DFT results

When Bi2STe2 (R-3m) is measured, the band gap is 0.22 eV (polycrystal, from the Seebeck coefficient against temperature). tetradymite (Bi2STe2) was studied in HISS, where its theoretical largest gap near E_F equals 0.785 eV and its theoretical occupied-unoccupied gap equals 0.785 eV.

Within PBEsol+DMFT, La4NiPdN4 (Cmmm) is found to have a largest paramagnetic-state d-shell local moment at long times of 0.000 μ_B, a maximum equal-time d-shell moment of 0.783 μ_B and a quasiparticle mass renormalization of 1.010.

In on the Sb site in scandium tin antimonide (Sc10Sn3Sb3) (P31m, No. 157) (1 in 9) was studied in rev-vdW-DF2, where its density of states within about 0.4 eV of the Fermi energy equals 0.848 states/eV per atom.

The (100) surface plane of lutetium bismuth oxide (LuBiO3) (Pnma, No. 62) (12.2 Å film) was studied in HSE06, where its EA equals 2.8 eV.

Within MS-PBEl, vanadium on the Ti site in Ti4CrGa3 intermetallic (I4/mmm, No. 139) (1 in 16) (remark: doubtful: it includes the strain energy of another functional's geometry) is found to have a substitutional energy of 0.7 eV.

Within LDA, Ta substituting for Nb in Sr3Nb4O12 (Im-3) (1 in 8) is found to have a density of states within about 0.4 eV of the Fermi energy of 0.173 states/eV per atom.

Within PBEsol, a neutral Ta vacancy (site 1 of 3) in Ta3W3Mo (Cm) (28-atom cell, from the pure elements) is found to have a formation energy E_f of 3.8 eV.

The (100) surface plane of silver aluminum sulfide (AgAlS2) (Pna21, No. 33) (6.6 Å film) was studied in HSE06, where its EA equals 3.0 eV.

Within LDA, Ga2Al9InP6Sb6 (P1) (close pair) (remark: doubtful: it includes the strain energy of another functional's geometry) is found to have a pair interaction energy E_int (negative values indicate attraction) of 0.007 eV.

Within r²SCAN, Cs2GeSeTe (P21/m, No. 11) (remark: doubtful: it includes the strain energy of another functional's geometry) is found to have a ΔH_f of -0.9 eV atom⁻¹.

potassium bromide (KBr3) (R-3m, No. 166) was studied in HSE06, where its mean atomic volume equals 48 Å³ per atom.

La4PSSe2 (I4/mmm, No. 139) was studied in PBEsol, where its polycrystalline shear wave velocity equals 2.637 km/s and its Debye temperature Θ_D from the average sound velocity equals 293.6 K.

Within LDA, the (101) surface plane of Cl4Cs2I2Te (I4/mmm, No. 139) (6.3 Å film) is found to have an EA of 3.8 eV.

A neutral missing Nb atom in Ge2LaNbO8 (I-4, No. 82) (60-atom cell) was studied in LDA, where its M_tot per cell equals 3.001 μ_B and its largest on-site spin moment equals 0.362 μ_B.

A neutral missing Ta atom (site 3 of 3) in hafnium tantalum molybdenum carbide (Hf2Ta3Mo3C8) (P1, No. 1) (32-atom cell, from the pure elements) was studied in PBEsol, where its formation energy E_f equals 4.7 eV.

Ag8F27Ga4Mg4O (Pm, No. 6) was studied in PBE0 (remark: doubtful), where its theoretical largest gap near E_F equals 2.169 eV.

Within LDA, the (110) surface plane of indium aluminum phosphide (In2AlP3) (Cmc21, No. 36) (4.0 Å film) (remark: doubtful: it includes the strain energy of another functional's geometry) is found to have a γ_surf of 0.7 J/m².

A neutral Ga antisite on the Al site in AlCu4GaScTi (P4/mmm, No. 123) (32-atom cell) was studied in PBEsol, where its density of states within about 0.4 eV of the Fermi energy equals 0.315 states/eV per atom.

Within HSE06, the (100) surface of Ba2TbNbO6 (I4/m) (11.9 Å film) is found to have a largest on-site spin moment of 5.875 μ_B.

Within rev-vdW-DF2, BaPbSrCaTe4 (P2/m) is found to have a theoretical band gap of 1.8 eV.

Al2Br3P3Si2 (P31m, No. 157) was studied in evGW0@r2SCAN, where its theoretical band gap equals 3.3 eV.

A freestanding sheet of Ge2O3 was studied in r²SCAN, where its lattice parameter along the a axis equals 4.856 angstrom and its out-of-plane distance between the outermost atoms equals 4.090 angstrom.

A neutral missing Pd atom in BaPd2Al5 intermetallic (Immm, No. 71) (32-atom cell) was studied in r²SCAN, where its density of states within about 0.4 eV of the Fermi energy equals 0.341 states/eV per atom.

The (001) surface plane of aluminum niobium oxide (AlNbO4) (P2/c, No. 13) (7.3 Å film) was studied in MACE-MPA-0+D3(BJ) (machine-learned potential), where its γ_surf equals 1.5 J/m².